Computed values

LaY7O8H8 [P4mm, #99] | MACE-MPA-0 (machine-learned potential) | K0 113 GPa
Bi3SbTe4Se2, sheet | LDA (remark: doubtful) | E_vac − E_VBM 5.6 eV
ordered Cd0.25Hg0.25Zn0.5Se0.5S0.5 [Pm, #6] | LDA (remark: doubtful: the gap is so narrow that the bands may be inverted) | hole conductivity effective mass (directional harmonic mean) 0.111 m_0
naumannite (Ag2Se), (100) facet, 4.5 Å thick film | HSEsol | calculated smallest direct gap 2.091 eV [measured: bulk Ag2Se (P212121): band gap = 0.2 eV (polycrystal)]
CrB-type CaSi(001) [Cmcm, #63], 7.8 Å thick film | PBE | WF 3.4 eV
cotunnite-type CaH2 [Pnma], (100) surface, 5.9 Å film | PBE+D3 | E_vac − E_VBM 5.7 eV
RhCo, (100) film, about 8 Å thick ({0001} on the underlying hexagonal axes), with Al for the outermost Co | PBE | calculated band gap 0.0 eV
LiZnN, (110)-oriented slab, ca. 10 Å thick | PBEsol | EA 3.0 eV
RuIr(110) [P4/mmm, #123], 5.7 Å thick film | PBEsol | ⟨dNN⟩ 2.622 Å | geometric slab thickness excluding atomic radii 3.648 Å | shortest nearest-neighbor distance 2.616 Å
stishovite (SiO2) [P4_2/mnm, #136], (100) facet, 10.5 Å thick film | PBEsol | EA 3.9 eV [measured: SiO2 (phase not stated): electron affinity = 0.9 eV]
TiTaMo2 [Imm2, #44] | EAM (force field) | atomic volume 17 Å³/atom
ordered Sn0.5Ge0.25Si0.25 [P3m1, #156], P incorporated on the Si sublattice (P_Si) (next to 4 Sn), site fraction 1/8 | PBEsol | substitution energy 0.2 eV
Hf4TiSnSi2O16 [P-4m2, #115] | PBEsol+U | calculated band gap 3.9 eV
ordered PtS0.5Se0.5Te [Pm, #6] | PBE+D3(BJ) | density of states N(E) averaged over approximately EF ± 0.4 eV 0.302 states/eV per atom | G_Hill 43.37 GPa | Young's modulus E in the Hill approximation 109.3 GPa | Voigt-Reuss-Hill Poisson ratio ν_VRH 0.260
GaAl2P3 [I-4m2], (100) surface, 5.8 Å film | PBEsol | E_surf 1.0 J m-2
Si3CGe2 [P3m1, #156], neutral C vacancy (V_C), relative to the pure elements, supercell of 24 atoms | optB88-vdW (remark: doubtful: it includes the strain energy of another functional's geometry) | ΔEf -1.2 eV
RhCo4(010) [Immm, #71], 7.0 Å thick film | MACE-MPA-0 (machine-learned potential) | E_surf 2.4 J m-2
Cs3Rb3Cl3IBr2 [Cmm2] | r²SCAN (remark: doubtful: it includes the strain energy of another functional's geometry) | formation enthalpy -2.1 eV/atom
AgGaAsBr [Cc], (010) surface, 4.2 Å film | WC | EA 3.4 eV
GaAl2N3 [P3m1, #156] | PBE0 | calculated max. energy gap near EF 5.024 eV | calculated occupied-unoccupied gap 5.024 eV [measured: GaAl2N3 (alloy, P63mc): band gap = 4.87 eV (film, optical transmittance and reflectance)]
ordered In0.5Ga0.5As0.5Sb0.5 [P3m1, #156], S incorporated on the As sublattice (S_As), site fraction 1/9 | LDA | density of states N(E) averaged over approximately EF ± 0.4 eV 0.182 states/eV per atom
TaNbP2 [Imm2], S substituting for P (next to 4 Nb and 2 Ta), 1 in 18 | PBE (remark: doubtful: it includes the strain energy of another functional's geometry) | substitution energy -0.1 eV
WVS2Te2 [P-6m2, #187], Br incorporated on the Te sublattice (Br_Te), site fraction 1/8 | PBE+D3(BJ) | substitution energy -1.0 eV
Sn3SSe3Te2, sheet | WC | calculated occupied-unoccupied gap 0.000 eV
Si3As4 [P-43m, #215] | PBE | lattice parameter a 5.369 Å | ρ 4.120 g/cm³ | ⟨dNN⟩ 2.427 Å | average bond length from Si to its 4 closest atoms 2.427 Å
TaSiC2(10-10) [P6_3mc, #186], 13.9 Å thick film | PBEsol | ⟨dNN⟩ 1.925 Å | geometric slab thickness excluding atomic radii 12.85 Å | shortest nearest-neighbor distance 1.836 Å
SrFe2As2 [I4/mmm, #139] | PBEsol | atomic volume 17 Å³/atom [measured: volume = 19.04 Å³/atom (diffraction)]
ScSbTe3, Pb incorporated on the Sc sublattice (Pb_Sc) in a sheet, site fraction 1/4 | HSE06 | calculated max. energy gap near EF 0.908 eV | calculated occupied-unoccupied gap 0.000 eV
KAgBr2 [P-3m1, #164], neutral Ag vacancy (V_Ag), 36 atoms/cell | PBE | calculated max. energy gap near EF 2.450 eV | calculated occupied-unoccupied gap 0.000 eV
Si4Ge2CSn [P3m1, #156] | r²SCAN | atomic volume 20 Å³/atom
La7RuPdTe2 [Cm, #8], neutral La vacancy (V_La) (site 7 of 7), relative to the pure elements, supercell of 33 atoms | PBE (remark: doubtful: it includes the strain energy of another functional's geometry) | ΔEf 1.6 eV
ordered Ga0.2Al0.8As0.6Sb0.4 [Cm, #8], neutral Al self-interstitial (Al_i), relative to the pure elements, supercell of 30 atoms | r2SCAN+D3(BJ) (remark: doubtful: it includes the strain energy of another functional's geometry) | ΔEf 2.8 eV